Simulation summary

Within PBEsol, cubic TaO (Pm-3m, cubic) is found to have a formation energy of -2.07 eV per atom.
Within r2SCAN, cubic ordered Mg0.25Zn0.75O (Pm-3m, cubic) is found to have a shear modulus of 88 GPa and a Young's modulus of 229 GPa.
Within r2SCAN, orthorhombic Pt3CoO6 (Cmmm, orthorhombic) is found to have a shear modulus of 81 GPa and a Young's modulus of 216 GPa.
hexagonal Al3Y2Si (P6/mmm, hexagonal) (spin-unpolarized) was studied in r2SCAN, where its density equals 3.74 g/cm³, its cohesive energy equals 4.53 eV/atom and its states at Fermi level equals 0.296 per eV per atom.
ZrV2O7 (Pa-3) was studied in r2SCAN+U, where its density equals 2.86 g/cm³ and its energy above competing phases equals -33 meV/atom. As measured, it has a density of 3.0223 g/cm³ (cubic, ceramic, 300 K, XRD Rietveld refinement).
Within diffusion Monte Carlo on cohesion (with LDA's fixed nodes), glaserite K1.5Na0.5SO4 is found to have a cohesive energy by diffusion Monte Carlo of 4.28 eV per atom.
rhombohedral AlCdSbTe (R3m, rhombohedral) was studied in derived from G₀W₀@HSE06, where its widening of HSE06's gap by G0W0 equals 0.32 eV.
Zr2CdZn2 (I4/mmm) was studied in r2SCAN, where its formation energy equals -0.20 eV per atom.
Within r2SCAN, an orthorhombic PbNi2Sc2(101) slab (Cmmm, orthorhombic) (spin-unpolarized) is found to have a surface energy of 1.21 J/m².
Within HSE06+D3, orthorhombic PdNa2S2 (Cmc21, orthorhombic) is found to have a calculated band gap of 2.08 eV.
Within r2SCAN+rVV10, 2H-MoS2 (P63/mmc) is found to have a volume of 18.1 Å³ per atom. Experiment gives it a volume of 17.73 Å³/atom (diffraction).
rhombohedral LiO8 (R-3m, rhombohedral) was studied in r2SCAN, where its formation energy equals -0.31 eV per atom.